First-principles data

Q: What does SOGGA11 give for Mn_Ge in α-germanium selenide in Pnma (1 in 16)?
A: The calculated width of the largest electronic gap close to E_F is 0.628 eV and the calculated HOMO-LUMO gap is 0.628 eV.
Experimentally, undoped GeSe (Pnma) has a band gap of 1.08 eV (powder, optical reflectance).

Task: estimate the HSE06 result for Ni4In6BiSb in Amm2.
Answer: calculated energy gap 0.00 eV

Q: What does HISS give for S_Se in BeZn3Se4 in P-43m (1 in 16)?
A: The calculated width of the largest electronic gap close to E_F is 3.507 eV and the calculated HOMO-LUMO gap is 3.507 eV.

Task: estimate the PBEsol result for V_O^× (site 2 of 3) in bilayer manganite Sr2LaMn2O7 (48-atom cell).
Answer: near-Fermi-level density of states (DOS, window half-width ≈ 0.4 eV) 0.189 states/eV per atom, spin polarization near E_F -2.06 %, total magnetic moment per cell 26.95 μ_B and largest local magnetic moment (spin contribution) 3.051 μ_B

Task: estimate the PBEsol+DMFT result for Ta3NbZn4 in I4mm.
Answer: largest lasting magnetic moment of any d shell in the paramagnetic regime 0.131 μ_B, largest instantaneous d-shell magnetic moment 1.755 μ_B and m*/m_band 1.026

Q: What does vdW-DF3-opt1 give for Ni5AlSe2 in I4/mmm?
A: The near-Fermi-level density of states (DOS, window half-width ≈ 0.2 eV) is 0.538 states/eV per atom.

Q: What does PET-OMat-S (machine-learned potential) give for Ca substituting for Sr (site 1 of 2) in Sr8Sb5Te in I-4 (1 in 16)?
A: The ΔE_sub is 0.14 eV.

Q: What does PET-OMat-S (machine-learned potential) give for the (001) facet of MgCo4Ge6 in I-42m (12.9 Å film)?
A: The surface energy σ is 1.25 J/m^2.

Q: What does PET-OMat-S (machine-learned potential) give for H_i^× in ZrTa2 in Fd-3m (24-atom cell, Ta-rich)?
A: The ΔE_f is -0.68 eV.

Q: What does PBEsol give for the (100) facet of Gd2Au2Sn in P4/mbm (3.9 Å film)?
A: The work function Φ is 3.73 eV.

Q: What does r2SCAN+SOC give for V_Zr^× (site 2 of 3) in Zr3Nb4N7 in Cm (42-atom cell, from the pure elements) (remark: doubtful: it includes the strain energy of another functional's geometry)?
A: The ΔE_f is 2.33 eV.

Q: What does r²SCAN give for Ag_i^× in Sr2AgZn in P4/mmm (32-atom cell, from the pure elements)?
A: The ΔE_f is 0.70 eV.